DFT results

DFT-PBEsol gives Sr3HfTiO7 in I4mm, No. 107 a V/N of 13.7 Å^3/atom.

DFT (r2SCAN) predicts that ordered Mg0.25Zn0.75Te in P-4m2, No. 115 has a V/N of 29.8 Å^3/atom.

vdW-DF2 gives Zn2Pb3SnS6 in P3m1, No. 156 (remark: doubtful: this method may have relaxed the cell to another structure than the given one) a V/N of 27.0 Å^3/atom.

r2SCAN+rVV10 predicts that PtGa in R-3m, No. 166 has a V/N of 17.2 Å^3/atom.

DFT (r2SCAN) gives VPSe in Immm (+1.5% biaxial strain in the (001) plane) a V/N of 15.8 Å^3/atom.

DFT (r2SCAN) gives ScPd5In2 in I4/mmm, No. 139 a V/N of 16.7 Å^3/atom.

DFT-PBEsol gives ZnS in P63/mmc a V/N of 19.2 Å^3/atom. Experiment gives ZnS (P63mc) a volume of 19.81 Å³/atom (diffraction).

PET-OMat-S (machine-learned potential) gives V4CdO10 in Amm2, No. 38 a V/N of 15.6 Å^3/atom.

PET-OMAD-S (machine-learned potential) gives ordered TiSi0.75Ge0.25 in P2/m, No. 10 a V/N of 14.5 Å^3/atom.

hybrid DFT (HSE06) predicts that strontium metaniobate in P-31m, No. 162 (-2.4% biaxial strain parallel to (0001)) has a V/N of 14.0 Å^3/atom. Experimentally, unstrained SrNb2O6 (P21/c) has a volume of 13.18 Å³/atom (diffraction).

PBEsol+D3 predicts that In2CS in I-42d, No. 122 has a V/N of 20.4 Å^3/atom.

PET-OMat-S (machine-learned potential) gives CrCu3 in Pmmn (remark: not the ground state) a V/N of 12.6 Å^3/atom.

r2SCAN+D3(BJ) predicts that C4H5BrClN3 in P-1, No. 2 (at a pressure of 0.5 GPa) has a V/N of 11.4 Å^3/atom. In the lab, C4H5BrClN3 (P-1) at ambient pressure shows a volume of 11.97 Å³/atom (158 K, diffraction).

MS1 gives Ti2Sb in P63/mmc, No. 194 a V/N of 18.1 Å^3/atom.

PBEsol+D3(BJ) predicts that LiKSO4 in I-4 has a V/N of 15.2 Å^3/atom. In experiments on LiKSO4 (P63), the volume is 14.12 Å³/atom (diffraction).

DFT-PBEsol predicts that RuPdCo in P3m1, No. 156 has a V/N of 13.0 Å^3/atom.